## monoclinic Nb2O5 [C2/m, #12]
r2SCAN results
computed band-gap energy: 3.0 eV
experiment: Nb2O5 (amorphous): band gap = 3.4 eV

## orthorhombic V3WSi2 [Fmm2, #42], lattice fixed to that of Ta3WSi2
r2SCAN results
computed band-gap energy: 0.0 eV

## tetragonal Rh3Pt3Au2Zn4 [I4/mmm, #139]
r²SCAN+SOC results
computed band-gap energy: 0.0 eV

## cubic IrPtCuGa [F-43m, #216]
HSEsol+SOC results
computed band-gap energy: 0.0 eV

## orthorhombic Mg2CdZnSe2S2 [Amm2, #38]
HSE06 results
computed band-gap energy: 2.9 eV

## chalcopyrite ZnSnN2 [I-42d], +2% uniaxial strain along [001]
B1WC results
computed band-gap energy: 1.0 eV

## cubic Tl2SCl6 [Fm-3m, #225]
LDA results
computed band-gap energy: 1.7 eV

## orthorhombic MgZnO2 [Cmmm, #65], -0.5% equibiaxial strain in (001)
HSE06 results
computed band-gap energy: 3.8 eV
experiment: MgZnO2 (alloy, P63mc): band gap = 4.5 eV (film)

## rhombohedral Mg3InGe8 [R-3m, #166]
HISS results
computed band-gap energy: 0.0 eV

## monoclinic Sr2Ga2Al2TeS7 [Cm, #8], under uniaxial strain of -2.4% in the [100] direction
HSE06 results
computed band-gap energy: 3.7 eV

## monoclinic Mg3ZnSeTe3 [Cm, #8], -0.75% equibiaxial strain in (100)
HSE06 results
computed band-gap energy: 2.5 eV

## half-Heusler ZrIrAs [F-43m]
PBEsol results
computed band-gap energy: 0.5 eV

## La2Au2SbP [P3m1]
TM results
computed band-gap energy: 0.0 eV

## rhombohedral Hf3Ge3N8 [R-3m, #166]
optB86b-vdW results
computed band-gap energy: 1.4 eV

## tetragonal Zr3Pt4As4 [I-42m, #121], lattice fixed to that of Zr3Pt4Sb4
vdW-DF3-opt1 results
computed band-gap energy: 0.0 eV

## Ta2NbAsP2 [Amm2], -3% uniaxial strain along [001]
TM results
computed band-gap energy: 0.0 eV